First-principles data

Within r2SCAN, Rb2OsO2F4 (space group C2/m) (+1.5% shear strain between [010] and [100]) (remark: without LO-TO splitting) is found to have a maximum zone-center phonon frequency (no LO-TO splitting) of 955 cm-1.

Ti₂TaPd (space group P4/mmm, No. 123) was studied in MACE-MPA-0 (machine-learned potential) (remark: without LO-TO splitting), where its maximum zone-center phonon frequency (no LO-TO splitting) equals 246 cm-1.

Within r2SCAN, SrWO4 (space group I41/a) (on the lattice of BaWO4) (remark: without LO-TO splitting) is found to have a maximum zone-center phonon frequency (no LO-TO splitting) of 907 cm-1. Measurements on unstrained SrWO4 (I41/a) find a highest zone-centre phonon of 921 cm⁻¹ (room-temperature Raman scattering).

tetragonal strontium titanate (+2.4% shear, axes [110] and [001]) was studied in PBEsol (remark: without LO-TO splitting), where its maximum zone-center phonon frequency (no LO-TO splitting) equals 819 cm-1. When unstrained SrTiO3 (cubic perovskite, Pm-3m) is measured, the highest zone-centre phonon is 544 cm⁻¹ (single crystal, 300 K, infrared ellipsometry).

Within SevenNet-l3i5 (machine-learned potential), MgCd₂S₂Te (space group P3m1, No. 156) ((0001)-plane biaxial strain: +4.5%) (remark: without LO-TO splitting) is found to have a maximum zone-center phonon frequency (no LO-TO splitting) of 271 cm-1.

Ni3Ge (space group P63/mmc) (+2.4% uniaxial strain along [1-100]) was studied in HSE06 (remark: without LO-TO splitting), where its maximum zone-center phonon frequency (no LO-TO splitting) equals 298 cm-1.

Ta₂Nb₂AsBi₃ (space group Pmm2, No. 25) was studied in PET-OMat-S (machine-learned potential) (remark: without LO-TO splitting), where its maximum zone-center phonon frequency (no LO-TO splitting) equals 222 cm-1.

W₂AuPd₃ (space group Pmm2, No. 25) was studied in EAM (force field) (remark: without LO-TO splitting), where its maximum zone-center phonon frequency (no LO-TO splitting) equals 175 cm-1.

Within r2SCAN, AgInSe2 (space group R-3m) (-0.75% biaxial strain in the (11-20) plane) (remark: without LO-TO splitting) is found to have a maximum zone-center phonon frequency (no LO-TO splitting) of 176 cm-1. Experimentally, unstrained AgInSe2 (I-42d) has a highest zone-centre phonon of 219 cm⁻¹ (single crystal, polarised far-infrared reflectivity at room temperature).

NiAs-type barium oxide (space group P6₃/mmc, No. 194) (-3% (112̄0) biaxial strain, out-of-plane dimension fixed) was studied in r2SCAN (remark: without LO-TO splitting), where its maximum zone-center phonon frequency (no LO-TO splitting) equals 463 cm-1. In the lab, unstrained BaO (Fm-3m) shows a highest zone-centre phonon of 146 cm⁻¹ (infrared TO mode).

NiCu3Ag2 (space group P-3m1) (+1% uniaxial strain along [0001]) was studied in HSE06 (remark: without LO-TO splitting), where its maximum zone-center phonon frequency (no LO-TO splitting) equals 247 cm-1.

Within SevenNet-l3i5 (machine-learned potential), WC-type niobium nitride (space group P6̄m2, No. 187) (+1.5% shear, axes [112̄0] and [11̄00]) (remark: without LO-TO splitting) is found to have a maximum zone-center phonon frequency (no LO-TO splitting) of 540 cm-1.

Mg₄CuGa (space group I422, No. 97) ((100)-plane biaxial strain: +1.5%) was studied in PBEsol (remark: without LO-TO splitting), where its maximum zone-center phonon frequency (no LO-TO splitting) equals 269 cm-1.

Within SevenNet-l3i5 (machine-learned potential), tetrapalladium sulfide (Pd₄S) (space group P4̄2₁c, No. 114) (+2% axial strain in the [110] direction) (remark: without LO-TO splitting) is found to have a maximum zone-center phonon frequency (no LO-TO splitting) of 266 cm-1.

V2W3C2N3 (space group P-6m2) was studied in MACE-MPA-0 (machine-learned potential) (remark: without LO-TO splitting), where its maximum zone-center phonon frequency (no LO-TO splitting) equals 533 cm-1.

FrRbAg₂Te₂ (space group P3̄m1, No. 164) (P = 1.5 GPa) was studied in HISS (remark: without LO-TO splitting), where its maximum zone-center phonon frequency (no LO-TO splitting) equals 144 cm-1.

Ni₇Ge (space group Fm3̄m, No. 225) ((001)-plane biaxial strain: +3.6%) was studied in PET-OMat-S (machine-learned potential) (remark: without LO-TO splitting), where its maximum zone-center phonon frequency (no LO-TO splitting) equals 289 cm-1.

Ir₃Ga₂Al (space group P4/mmm, No. 123) ((001)-plane biaxial strain: +1.5%) was studied in PBEsol (remark: without LO-TO splitting), where its maximum zone-center phonon frequency (no LO-TO splitting) equals 354 cm-1.

Within r2SCAN, HfTi₂Fe₃Al₆ (space group Imm2, No. 44) (remark: without LO-TO splitting) is found to have a maximum zone-center phonon frequency (no LO-TO splitting) of 428 cm-1.

Within SevenNet-l3i5 (machine-learned potential), LaPd2GeSi (space group I4mm) (on the lattice of LaCu2GeSi) (remark: without LO-TO splitting) is found to have a maximum zone-center phonon frequency (no LO-TO splitting) of 347 cm-1.

Within HSE06, ordered GeS₀.₂Se₀.₂Te₀.₆ (space group Cm, No. 8) (remark: without LO-TO splitting) is found to have a maximum zone-center phonon frequency (no LO-TO splitting) of 253 cm-1.

Within optB88-vdW, GeBi4Te7 (space group P-3m1) (remark: without LO-TO splitting) is found to have a maximum zone-center phonon frequency (no LO-TO splitting) of 140 cm-1.

Within PBEsol, V8Au (space group I4/mmm) (+2% biaxial strain in the (001) plane) (remark: without LO-TO splitting) is found to have a maximum zone-center phonon frequency (no LO-TO splitting) of 330 cm-1.

Within rVV10, tin telluride (SnTe) (space group Pnma, No. 62) ((100)-plane biaxial strain: -2%) (remark: without LO-TO splitting) is found to have a maximum zone-center phonon frequency (no LO-TO splitting) of 126 cm-1.

CrFe₂Pd₂ (space group I4/mmm, No. 139) was studied in r2SCAN (remark: doubtful; without LO-TO splitting), where its maximum zone-center phonon frequency (no LO-TO splitting) equals 252 cm-1.

Sn2SeS3 (space group R-3m) (-2.4% biaxial strain in the (0001) plane) was studied in r2SCAN (remark: without LO-TO splitting), where its maximum zone-center phonon frequency (no LO-TO splitting) equals 319 cm-1.

Within PET-OMat-S+D3(BJ) (machine-learned potential), C₂H₃AgClN (space group P2₁/m, No. 11) (P = 6 GPa) (remark: without LO-TO splitting) is found to have a maximum zone-center phonon frequency (no LO-TO splitting) of 3073 cm-1.

MgBeSe₂ (space group I4̄2d, No. 122) was studied in PBEsol (remark: without LO-TO splitting), where its maximum zone-center phonon frequency (no LO-TO splitting) equals 508 cm-1.

alpha-Ti (space group P63/mmc) was studied in PBEsol (remark: without LO-TO splitting), where its maximum zone-center phonon frequency (no LO-TO splitting) equals 193 cm-1.

Within BEEF-vdW, hafnium monosulfide (HfS) (space group I4₁md, No. 109) ((001)-plane biaxial strain: -3%) (remark: without LO-TO splitting) is found to have a maximum zone-center phonon frequency (no LO-TO splitting) of 361 cm-1.

L12 TiPd₃ ((111)-plane biaxial strain: +0.75%) was studied in HSE06 (remark: without LO-TO splitting), where its maximum zone-center phonon frequency (no LO-TO splitting) equals 217 cm-1.

Within PBEsol, ScMo5 (space group C2/m) (-0.75% biaxial strain in the (001) plane) (remark: without LO-TO splitting) is found to have a maximum zone-center phonon frequency (no LO-TO splitting) of 299 cm-1.